Calculated properties

PET-MAD-S 1.6 (machine-learned potential) predicts that FrCsAgTlCl6 (space group No. 216) has a volume of 30 A^3/atom.
DFT-r2SCAN predicts that LaRuGe (space group No. 194) has a volume of 22 A^3/atom.
DFT-r2SCAN predicts that Cr3Al (space group No. 225) (on the lattice of Co3Al) (remark: doubtful) has a D(E) averaged from about 0.2 eV below to about 0.2 eV above E_F of 0.200 states/eV per atom, an average Fermi velocity of 2.916 10⁵ m/s, a degree of spin polarisation around E_F of -70.77 % and a largest atomic spin magnetic moment of 2.233 Bohr magnetons.
DFT-PBEsol predicts that CuInGeS4 (space group No. 82) (+3% biaxial strain in the (100) plane, other dimensions held) has a lowest zone-centre optic mode frequency (negative when imaginary) of 80.18 cm^-1.
DFT-HSE06 predicts that BeCdGeSO3 (space group No. 1) (remark: doubtful) has a harmonic mean of the directional hole effective masses of 1.915 m_e.
DFT-r2SCAN gives BaAuCuGe2 (space group No. 119) a D(E) averaged from about 0.2 eV below to about 0.2 eV above E_F of 0.357 states/eV per atom, a direction-averaged ω_p of 5.146 eV, an ω_p (basal plane) of 4.814 eV, an unscreened plasma frequency along c of 5.751 eV, a directionally averaged resistivity–mean free path product of 15.04 10⁻¹⁶ Ω m² and an in-plane ρλ product of 16.33 10⁻¹⁶ Ω m².
Experiment gives AuBr3 (P21/c) at ambient pressure a volume of 30.66 Å³/atom (diffraction). HSE06+D3 gives AuBr3 (space group No. 2) (at 3 GPa) a volume of 27 A^3/atom.
DFT-r2SCAN gives GaSb4As5 (space group No. 8) (remark: without LO-TO splitting) a highest optical phonon frequency at Γ of 272 cm^-1.
WC gives InSbO3 (space group R3m) a volume of 16 A^3/atom.
DFT-PBEsol gives MoAlSi (space group No. 153) (on the lattice of TaAlSi) a D(E) averaged from about 0.2 eV below to about 0.2 eV above E_F of 0.586 states/eV per atom.
PET-OMat-S (machine-learned potential) predicts that PbSi3 (space group No. 12) (on the lattice of GeSi3) (remark: without LO-TO splitting) has a highest optical phonon frequency at Γ of 585 cm^-1.
DFT-r2SCAN predicts that Zr2Ni2Sn (space group No. 65) has a lattice parameter a of 4.021 angstrom, a lattice constant b of 13.14 angstrom, a lattice parameter c of 3.321 angstrom, a density of 7.920 g cm⁻³, a mean distance to the closest neighbouring atom of 2.576 angstrom and a distance from nickel to the closest atom in its first coordination shell of 2.453 angstrom.
HSE12s+SOC predicts that PdIrGe (space group No. 129) has a calculated bandgap of 0.0 eV.
DFT (LDA) gives La3Y3Bi3Te2Se (space group No. 8) a D(E) averaged from about 0.4 eV below to about 0.4 eV above E_F of 0.505 states/eV per atom.
SevenNet-l3i5 (machine-learned potential) predicts that Rh2CoNi (space group No. 12) has a formation energy of 0.1 eV atom⁻¹.
DFT-r2SCAN predicts that Rb4Na2AsP (space group No. 187) (on the lattice of K4Na2AsP) (remark: without LO-TO splitting) has a highest optical phonon frequency at Γ of 191 cm^-1.